Calculations on the (100) surface of CrB-type CaSi (d_slab = 9.0 Å) with DFT-PBEsol yield a WF of 3.50 eV.

With DFT-PBE, we obtain for the (010) surface of orthorhombic B4LuRu in Pbam (d_slab = 5.7 Å) a WF of 4.40 eV.

Calculations on the (11-20) surface of Hf2CN in R-3m (8.1 Å film) with DFT-r2SCAN yield a WF of 3.17 eV.

Calculations on the (110) surface of cubic MoRu in Pm-3m (d_slab = 11.0 Å) with r²SCAN+D3(BJ)-ATM yield a WF of 4.76 eV.

In experiments on NW (phase not stated), the work function is 5 eV. With DFT-PBE, we obtain for the (10-10) surface of hexagonal NW in P6_3mc (d_slab = 7.5 Å) a WF of 4.33 eV.

With DFT-PBE, we obtain for the (100) surface of tetragonal AsSiTa in P4/nmm (d_slab = 8.7 Å) a WF of 4.38 eV.

Calculations on the (010) surface of monoclinic NbO4V in P2_1/c (d_slab = 7.1 Å) with DFT-PBEsol yield a WF of 5.22 eV.

As measured, BFe (Pnma) has a work function of 3.6 eV. With DFT (LDA), we obtain for the (001) surface of orthorhombic BFe in Cmcm (d_slab = 7.4 Å) a WF of 5.36 eV.

Calculations on a neutral tellurium-on-copper antisite (TeCu) in a sheet of CuTe (supercell of 32 atoms) with DFT-PBE (remark: doubtful) yield a WF of 4.70 eV.

With DFT-PBEsol, we obtain for the (100) surface of TiGeSb in P4/nmm (5.5 Å film) a WF of 4.33 eV.

In experiments on Si2Ta (P6222), the work function is 4.71 eV (298 K). With DFT-PBEsol, we obtain for the (0001) surface of C40 Si2Ta in P6_422 (d_slab = 13.1 Å) a WF of 4.27 eV.

Calculations on the (100) surface of tetragonal AgAlCo in I4mm (d_slab = 4.3 Å) with DFT-PBE yield a WF of 3.93 eV.

With DFT-r2SCAN, we obtain for hafnium incorporated on the vanadium sublattice (Hf(V)) in a sheet of S2V (1-in-12 replacement) (remark: doubtful) a WF of 5.59 eV.

With DFT-PBE, we obtain for the (001) surface of monoclinic Al5Cu in P2/m (d_slab = 13.3 Å) a WF of 4.14 eV.

With DFT-r2SCAN, we obtain for the (11-20) surface of rhombohedral AuCoLi2Mg4 in R-3m (d_slab = 11.3 Å) a WF of 3.86 eV.

With DFT-PBEsol, we obtain for a sheet of CoSO in P3m1 (1 layer) (remark: doubtful) a WF of 5.28 eV.

Calculations on the (111) surface of cubic Cl6Cs2Ir in Fm-3m (d_slab = 17.5 Å) with DFT-PBEsol yield a WF of 5.60 eV.

With DFT-PBE, we obtain for a (111) thin film of AgAl3 (ca. 9 Å thick, outermost silver exchanged for tin) a WF of 4.16 eV.

Calculations on the (010) surface of orthorhombic PdPtSi2 in Pmn2_1 (d_slab = 16.7 Å) with DFT-PBEsol yield a WF of 4.94 eV.

Calculations on the (111) surface of fluorite-type Al2Pt in Fm-3m (d_slab = 3.4 Å) with revPBE yield a WF of 3.92 eV.

As measured, InSb (zincblende, F-43m) has a work function of 4.8 eV (300 K). With DFT (LDA), we obtain for the (100) surface of β-tin-type InSb in I-4m2 (d_slab = 11.6 Å) a WF of 4.53 eV.

In the lab, the (111) surface of Au (Fm-3m) shows a work function of 5.31 eV ((111) face). With DFT-PBE, we obtain for the (111) surface of Au in Fm-3m (21.2 Å film) a WF of 5.15 eV.

Calculations on the (110) surface of LaO in Fm-3m (10.8 Å film) with DFT-PBEsol yield a WF of 2.69 eV.

Calculations on the (100) surface of tetragonal NbP in I4_1md (d_slab = 10.0 Å) with DFT-PBE yield a WF of 4.64 eV.